Simulation summary

formula  space group  system  functional  remark  result  experiment
cubic TiTaWGa  F$\bar{4}$3m, cubic  at the lattice parameters of TiTaWAl  DFT (LDA)  doubtful  average Fermi velocity 2.180 10⁵ m/s  -
tetragonal AlSb  P4$_{2}$/mnm, tetragonal  [110] axis strained uniaxially by -1%  PET-MAD-S 1.6+D3(BJ) (machine-learned potential)  -  atomic volume 30 Å3/atom  unstrained AlSb (F-43m): volume 28.86 Å³/atom (diffraction)